First-principles data

[HSE06] monoclinic RhInO4 (P21/c): V/N = 11 Å³ per atom
[r2SCAN] tetragonal Rh2IrAl3 (P4/mmm): V/N = 13 Å³ per atom
[r2SCAN] hexagonal TiHf4AlC2 (P-6m2): V/N = 17 Å³ per atom
[PET-MAD-S 1.6 (machine-learned potential)] tetragonal ScAu2Sb (I4/mmm): V/N = 20 Å³ per atom
[AM05] NiAs-type aluminum arsenide (P63/mmc), under uniaxial strain of +1% in the [0001] direction: V/N = 18 Å³ per atom [lab value: unstrained AlAs (F-43m): volume 22.67 Å³/atom (diffraction)]
[PET-OMat-S (machine-learned potential)] rhombohedral Nb2Mo3 (R-3m): V/N = 17 Å³ per atom
[MACE-MPA-0 (machine-learned potential)] tetragonal CuAu2Zn (I-4m2): V/N = 16 Å³ per atom
[r2SCAN+D3(BJ)-ATM] tetragonal MgAg2SnS4 (P-42m): V/N = 24 Å³ per atom
[MS0] YScIn2N4 (I-4m2), +3% biaxial strain in the (001) plane: V/N = 13 Å³ per atom
[AM05] rhombohedral Zn2Mg2SeTe3 (R3m), under uniaxial strain of +1% in the [11-20] direction: V/N = 29 Å³ per atom
[LDA] cubic Mo3Pb (Pm-3n): V/N = 16 Å³ per atom
[PBEsol] monoclinic CsRbLi3I5 (Cm): V/N = 36 Å³ per atom
[LDA] orthorhombic WTa3C4 (Amm2): V/N = 13 Å³ per atom
[PBEsol] CaPdGa2Si (Imm2): V/N = 18 Å³ per atom
[rVV10] monoclinic InAlGa2TeSe3 (Cm), (100) plane strained biaxially by -0.8%: V/N = 28 Å³ per atom
[GFN1-xTB (tight binding)] GeSi2 (P-3m1), at 2 GPa: V/N = 22 Å³ per atom
[r2SCAN] tetragonal Sb2Al3As5 (I-4m2), pressure: 3 GPa: V/N = 25 Å³ per atom
[r2SCAN] tetragonal ZrIn2Ga (I4/mmm): V/N = 21 Å³ per atom
[r2SCAN+D3(BJ)] orthorhombic Sc3VO4Cl4 (Fmm2): V/N = 18 Å³ per atom
[PET-MAD-S 1.6 (machine-learned potential)] In3GaP3As (Pm), at 4 GPa: V/N = 24 Å³ per atom
[r2SCAN] monoclinic GaAlInB2N5 (Cm), (001) plane strained biaxially by -0.8%: V/N = 9 Å³ per atom
[mBEEF] Ga2Al2P3As (R3m): V/N = 21 Å³ per atom
[PBEsol+U] LiAg3TiSeS3 (R3m): V/N = 23 Å³ per atom
[BEEF-vdW] cubic TaRu2In (Fm-3m): V/N = 16 Å³ per atom
[LAK] GeSi10C (P3m1), -2% biaxial strain in the (0001) plane: V/N = 18 Å³ per atom
[PET-MAD-S 1.6 (machine-learned potential)] orthorhombic CsInSe (Cmcm): V/N = 36 Å³ per atom
[MACE-MPA-0 (machine-learned potential)] tetragonal Al2PSb (P-4m2), (110) plane strained biaxially by -1%: V/N = 25 Å³ per atom
[WC] monoclinic Lu2Si2Se7 (C2/m): V/N = 27 Å³ per atom
[EAM (force field)] B20 PtAl (P213), (111) plane strained biaxially by -1.6%: V/N = 15 Å³ per atom
[r2SCAN+rVV10] orthorhombic Y2NiZnSi2 (Pmm2), pressure: 7.5 GPa: V/N = 18 Å³ per atom
[PBEsol] triclinic Ti2CoAl2 (P-1) (remark: doubtful: it relaxed to a cell whose proportions differ from the given one's by over 8%): V/N = 14 Å³ per atom
[r2SCAN+D3(BJ)] β-tellurium trioxide, under uniaxial strain of +0.8% in the [0001] direction: V/N = 11 Å³ per atom [lab value: unstrained TeO3 (R-3c): volume 11.35 Å³/atom (diffraction)]